tetragonal PbNi2F6 (P42/mnm) was studied in r2SCAN+U, where its maximum local magnetic moment equals 1.73 μB, its saturation magnetisation μ_0M_s equals 0.00 T and its lowest energy among non-FM spin configurations, referenced to FM equals -64 meV per magnetic atom.

Experimentally, CsCoO2 (Cmce) has an ordered moment of 2.628 μB (for Co, 300 K, neutron powder diffraction). orthorhombic CsCoO2 (Fdd2) was studied in r2SCAN+U, where its maximum local magnetic moment equals 2.70 μB, its saturation magnetisation μ_0M_s equals 0.00 T and its lowest energy among non-FM spin configurations, referenced to FM equals -280 meV per magnetic atom.

monoclinic Ni19O21 (C2/m) was studied in r2SCAN+U (remark: the magnetic order is undecided), where its maximum local magnetic moment equals 1.74 μB, its saturation magnetisation μ_0M_s equals 0.08 T, its magnitude of the spin polarisation of the Fermi-level density of states equals 5 % and its lowest energy among non-FM spin configurations, referenced to FM equals -49 meV per magnetic atom.

Within r2SCAN+U+rVV10, monoclinic VF4 (vanadium tetrafluoride) (P21/c) is found to have a maximum local magnetic moment of 0.75 μB, a saturation magnetisation μ_0M_s of 0.00 T and a lowest energy among non-FM spin configurations, referenced to FM of -6 meV per magnetic atom.

Within DFT (r2SCAN), cubic NaTl2MoF6 (Fm-3m) is found to have a maximum local magnetic moment of 1.70 μB, a saturation magnetisation μ_0M_s of 0.22 T and a lowest energy among non-FM spin configurations, referenced to FM of 0.0 meV per magnetic atom.

Within r2SCAN+U, monoclinic Ag3Cu3Mn2O10 (C2/m) is found to have a maximum local magnetic moment of 2.68 μB, a saturation magnetisation μ_0M_s of 0.00 T and a lowest energy among non-FM spin configurations, referenced to FM of -50 meV per magnetic atom.

Within DFT (PBE), tetragonal MnPdAu (I4mm) is found to have a maximum local magnetic moment of 3.87 μB, a saturation magnetisation μ_0M_s of 0.00 T, a magnitude of the spin polarisation of the Fermi-level density of states of 0.0 % and a lowest energy among non-FM spin configurations, referenced to FM of -44 meV per magnetic atom.

Within DFT (r2SCAN), orthorhombic Ca2FeN2 (Ibam) is found to have a maximum local magnetic moment of 3.07 μB, a saturation magnetisation μ_0M_s of 0.00 T and a lowest energy among non-FM spin configurations, referenced to FM of -7.3 meV per magnetic atom.

Within DFT (r2SCAN), tetragonal GdMg4Rh5 (P4/m) is found to have a maximum local magnetic moment of 7.02 μB, a saturation magnetisation μ_0M_s of 0.52 T, a magnitude of the spin polarisation of the Fermi-level density of states of 1 % and a lowest energy among non-FM spin configurations, referenced to FM of 2 meV per magnetic atom.

Within DFT (r2SCAN), CdFe2S4 (I-4) is found to have a maximum local magnetic moment of 3.41 μB, a saturation magnetisation μ_0M_s of 0.00 T and a lowest energy among non-FM spin configurations, referenced to FM of -511.2 meV per magnetic atom.

tetragonal Mn2MoO4 (P4122) was studied in r2SCAN+U, where its maximum local magnetic moment equals 4.20 μB, its saturation magnetisation μ_0M_s equals 0.27 T and its lowest energy among non-FM spin configurations, referenced to FM equals -44 meV per magnetic atom.

Within r2SCAN+U+rVV10, rhombohedral CoThI6 (R-3) is found to have a maximum local magnetic moment of 2.65 μB, a saturation magnetisation μ_0M_s of 0.00 T and a lowest energy among non-FM spin configurations, referenced to FM of -1 meV per magnetic atom.

Within r2SCAN+U, orthorhombic SrCaMn2O6 (Pmc21) is found to have a maximum local magnetic moment of 2.51 μB, a saturation magnetisation μ_0M_s of 0.00 T and a lowest energy among non-FM spin configurations, referenced to FM of -34 meV per magnetic atom.

rhombohedral AcMoO3 (R-3c) was studied in DFT (r2SCAN), where its maximum local magnetic moment equals 1.46 μB, its saturation magnetisation μ_0M_s equals 0.00 T and its lowest energy among non-FM spin configurations, referenced to FM equals -270 meV per magnetic atom.

pyroxmangite (MnSiO3) (P-1) was studied in r2SCAN+U (remark: the magnetic order is undecided), where its maximum local magnetic moment equals 4.25 μB, its saturation magnetisation μ_0M_s equals 0.43 T and its lowest energy among non-FM spin configurations, referenced to FM equals -5 meV per magnetic atom.

Within DFT (r2SCAN), cubic K2FeIO6 (Fm-3m) is found to have a maximum local magnetic moment of 3.86 μB, a saturation magnetisation μ_0M_s of 0.00 T and a lowest energy among non-FM spin configurations, referenced to FM of -97 meV per magnetic atom.